How well do first-principles methods describe Er4FeGa12 (Im-3m)?

Lattice constant a. In the lab it is 8.472 Å. Calculations give 8.553 Å with DFT (PBE).

Volume. Measurements give 17.88 Å³/atom (298 K, diffraction). Calculations give 18.4 Å³/atom with DFT (PBE).